1. YNi<sub>3</sub>Al<sub>2</sub> (P6/mmm, #191): DFT-PBE net spin moment 0.00 Bohr magnetons per atom
2. Hf<sub>2</sub>RhIn<sub>8</sub> (P4/mmm, #123): DFT-r2SCAN net spin moment 0.00 Bohr magnetons per atom
3. KNi<sub>5</sub>SiAs<sub>2</sub> (P4/mmm, #123): DFT-r2SCAN net spin moment 0.00 Bohr magnetons per atom
4. NaPa(AsO<sub>4</sub>)<sub>2</sub> (I-4, #82): DFT-r2SCAN net spin moment 0.00 Bohr magnetons per atom
5. Na<sub>4</sub>FeO<sub>2</sub>F<sub>3</sub> (R-3m, #166): r2SCAN+U (remark: the magnetic order is undecided) net spin moment 0.50 Bohr magnetons per atom
6. Rb<sub>2</sub>KAcCl<sub>6</sub> (Fm-3m, #225): r2SCAN+rVV10 net spin moment 0.00 Bohr magnetons per atom
7. CsFeF<sub>4</sub> (P-62m, #189): DFT-r2SCAN net spin moment 0.00 Bohr magnetons per atom
8. CsNbN2 (I-42d): DFT-PBE net spin moment 0.00 Bohr magnetons per atom
9. Cd3Tl2Sb3 (C2/m): r2SCAN+rVV10 net spin moment 0.00 Bohr magnetons per atom
10. NaCrSe2 (Fd-3m): DFT-r2SCAN net spin moment 0.75 Bohr magnetons per atom; vs experiment: NaCrSe2 (R-3m): saturation moment per atom = 0.75 μB (single crystal, in a saturating field, 2 K, SQUID magnetometry)
11. CsNiCl3-type cesium cadmium tribromide: DFT-PBE net spin moment 0.00 Bohr magnetons per atom
12. IrAsSe (P2<sub>1</sub>3, #198): DFT-PBE net spin moment 0.00 Bohr magnetons per atom
13. BeSiO<sub>3</sub> (Ibca, #73): DFT-HSE06 net spin moment 0.00 Bohr magnetons per atom
14. hafnium silicon telluride (P4/nmm, #129): DFT-PBE net spin moment 0.00 Bohr magnetons per atom
15. CoCl2 (P42/mnm): DFT-PBE net spin moment 0.00 Bohr magnetons per atom
16. ordered Na<sub>0.4</sub>Li<sub>0.6</sub>N<sub>3</sub> (C2/m, #12): DFT-r2SCAN net spin moment 0.00 Bohr magnetons per atom